DFT results

We ran EAM (force field) on L10 NiFe (P4/mmm) (-1.5% biaxial strain in the (001) plane) and found that its cell volume per atom is 11 Å^3/atom. As measured, unstrained NiFe (P4/mmm) has a volume of 11.49 Å³/atom (diffraction).